| formula | symmetry | case | method | remark | result | experimental value |
|---|---|---|---|---|---|---|
| YBi2ReO8 | P-1 | (001) surface | r2SCAN | - | semilocal ionisation energy 7.93 eV; semilocal electron affinity 5.37 eV | - |
| SrCa2V2O8 | No. 148 | - | r2SCAN | - | computed band gap 4.09 eV | - |
| HfSi2PoO8 | No. 119 | gap: HSE06, wavelength: 589, thickness: 500 | an independent-particle absorption spectrum (r2SCAN, shifted to HSE06's gap) | - | computed height of the onset of absorption above the band gap 0.02 eV; spread of the onset of absorption between polarisations 0.47 eV; absorption coefficient at 589 nm 0.00 per μm; limiting solar efficiency of a film 500 nm thick 0.0 %; refractive index at 589 nm 2.04; birefringence at 589 nm 0.052 | - |
| LaPd2Ge | No. 62 | - | r2SCAN+rVV10 | - | computed band gap 0.00 eV | - |
| (0001)-oriented Sn2GeS6 surface | No. 162 | - | HSE06, with the vacuum from r2SCAN+rVV10 | - | ionisation energy by HSE06 7.21 eV; electron affinity by HSE06 at the most stable face 5.17 eV | - |
| IrTe2 | No. 62 | - | r2SCAN | - | formation energy -0.33 eV per atom | - |
| (105)-oriented TiMo2 surface | No. 139 | - | PBE | - | surface energy 2.60 J/m² | - |
| bis(dimethylamino)germane at 120 °C | - | - | B3LYP-D3(BJ) energies with OrbMol vibrations in transition-state theory and a hole-coating simulation | - | log10 of the slower surface's coated share -7.70 | - |
| MoS2:Nb ([Nb] = 10^20.7 cm⁻³, growth temperature 1100 °C, anion share 0.85) | - | - | VASP (PBEsol with hybrid band edges) | - | log10 of the holes per cm³ 20.70; acceptor level 0.177 eV; log10 of the solubility per cm³ 20.52; supersaturation 0.126 eV | - |
| Li3N | No. 176 | - | r2SCAN | - | density 1.40 g/cm³; cohesive energy 2.79 eV/atom; states at Fermi level 0.024 per eV per atom | Li3N (P6/mmm): density = 1.3 g/cm³ |
| ZnTe:P ([P] = 10^19.22 cm⁻³, growth temperature 1000 °C, anion share 0) | - | - | VASP (PBEsol with hybrid band edges) | - | log10 of the holes per cm³ 19.13; log10 of the compensating charge per cm³ 18.46; supersaturation -0.147 eV | - |
| Ta3Nb2Sb4 | No. 8 | - | PBE | - | volume 21.4 Å³ per atom | - |
| Ba2PCl | R-3m | - | the study of doping limits (r2SCAN+rVV10, against HSE06's band edges) | - | p-type doping limit above the valence-band top 0.81 eV; n-type doping limit below the conduction-band bottom -0.69 eV; higher doping limit 0.81 eV | - |
| half-Heusler LiGaSi | - | - | r2SCAN+rVV10 | - | net magnetic moment 0.00 μB per atom | - |
| ZrO2: monoclinic ZrO2 with 1 Nb added, and 2 O and 1 Zr removed, in charge state +2, structure cc37c3 | - | - | Our DFT code (PBEsol) | - | energy from the start -0.35 eV | - |
| Nb2WO6(SeO4)2 | No. 5 | - | HSE06+D3 | - | formation energy -1.57 eV per atom | - |
| half-Heusler MgPtSb | F-43m | (111) surface | RPBE | - | energy of CH4's fragments side by side in RPBE 0.90 eV | - |
| AlSbO4 | No. 109 | - | r2SCAN+rVV10 | - | net magnetic moment 0.00 μB per atom | - |
| cubic GaN, doped with 10^15.7 cm⁻³ Mg and 10^19 cm⁻³ In, grown at 900 °C with anion share 1 and 10^0 bar of hydrogen, annealed at 850 °C | - | - | VASP (PBEsol with hybrid band edges) | hydrogen from H2 or its compound with the anion, whichever gives it the lower chemical potential | acceptor level 0.127 eV | - |
| BaYSi4N7 | P63mc | - | r2SCAN | - | formation energy -1.47 eV per atom | - |
| Sr3ScRhO6 | No. 167 | - | LDA | - | volume 12.8 Å³ per atom | - |
| ZnSe | No. 164 | - | r2SCAN+rVV10 | - | density 5.20 g/cm³; energy above competing phases 132 meV/atom; cohesive energy 2.89 eV/atom | ZnSe (F-43m): cohesive energy = 119.2 kcal/mol (atomization energy per formula unit); ZnSe (cubic, F-43m): density = 5.264 g/cm³ (single crystal, 300 K) |
| HfP2S6 | No. 146 | - | vdW-DF3-opt2 | - | density 3.49 g/cm³; energy above competing phases -7 meV/atom | - |
| NpSn3 | No. 221 | - | r2SCAN | - | volume 25.6 Å³ per atom | volume = 24.77 Å³/atom (diffraction) |
| BaRu3Si2 | No. 191 | - | r2SCAN | - | formation energy -0.43 eV per atom | - |
| Na2ZrS3 | No. 12 | - | r2SCAN | - | volume 21.0 Å³ per atom | - |
| Li2SnTe3 | No. 12 | - | r2SCAN+rVV10 | - | net magnetic moment 0.00 μB per atom | - |
| Cs2HgF4 | No. 139 | - | r2SCAN | - | formation energy -2.40 eV per atom | - |
| Na4BaO3 | No. 12 | - | PBEsol | - | density 3.60 g/cm³ | - |
| (112)-oriented LaNi2Sn2 surface | No. 129 | - | r2SCAN | on (112), nearest to Ni | energy of CH4's fragments side by side in r2SCAN -0.23 eV | - |
| pyrite-type PtP2 | Pa-3 | (100) surface | RPBE | - | adsorption energy of CH3 by RPBE 0.12 eV | - |
| OsSi4P4 | No. 1 | gap: HSE06, wavelength: 589, thickness: 500 | r2SCAN+rVV10 | - | computed Kane energy of the transition across the least direct gap 0.38 eV | - |